| Compound | Symmetry | System | Theory | Mean atomic volume [Å^3/atom] | observed |
|---|---|---|---|---|---|
| Mo3W4 | #42 | uniaxially strained by -1% along [010] | PET-MAD-S 1.6 (machine-learned potential) | 16 | - |
| K2TaNbS6 | P4/m | at 6 GPa | DFT (PBE) | 21 | - |
| fcc Ir | Fm-3m | at 5 GPa | MEAM (force field) | 14 | Ir (Fm-3m) at ambient pressure: volume = 14.15 Å³/atom (diffraction) |
| WTa2HfC4 | #160 | - | DFT (PBEsol) | 11 | - |